According to LAK, Al4InP4Sb in R3m (remark: doubtful: it includes the strain energy of another functional's geometry) has a formation energy of -0.54 eV/atom.

At the DFT-r2SCAN level, SnCdO3 in P2_1/m ([010] axis strained uniaxially by -2.25%) shows a lowest optical phonon at the zone centre (negative if imaginary) of 55.02 cm⁻¹, a mean electronic relative permittivity of 3.974 and a long-wavelength refractive index (mean over directions) of 1.993.

At the SevenNet-0 (machine-learned potential) level, La2Ba2O2Se3 in C2/m shows a formation energy of -2.52 eV/atom.

At the HSE12 level, hexagonal delafossite CuScO2 ([1-100] axis strained uniaxially by -3%) shows a calculated smallest direct gap of 4.175 eV. In the lab, unstrained CuScO2 (3-layer polytype, R-3m) shows an optical gap of 3.88 eV (powder, UV-vis absorption spectra).